First-principles data

compound; space group; system; functional; computed band gap [eV]; experiment
Y3Sc3Zn2N2; R-3m; 2 + 2 superlattice; HSE06; 0.00; -
tetragonal Li2SrO2; #141; -; PBE0; 5.33; -
CaMgLa2Ga8; P-4m2; 1 + 1 superlattice; r²SCAN+SOC; 0.00; -
cubic GaY3C; #221; -; rSCAN; 0.00; -
SnTe2; P-3m1; -; N12-SX; 0.00; -
tetragonal CdCaO2; #123; 3/3 SL; r2SCAN; 1.33; Cd0.5Ca0.5O (alloy, Fm-3m): optical gap = 2.83 eV
CoSe; -; isolated sheet, bilayer, 180° twist, Se on top of Co; r²SCAN+rVV10; 0.00; -
trigonal Al2Cu2Ni2ZrHf; #156; 1/1 SL; HSE06; 0.00; -
tetragonal NbTaS; #99; 1/1 SL; GAM; 0.00; -
CdHgO2; Pmma; 1 + 1 superlattice; sX-LDA; 0.00; -
tetragonal Ti2Si; #140; -; HSE06; 0.00; -
orthorhombic W3Mo3Ta2; #59; 2/2 SL; HSE06; 0.00; -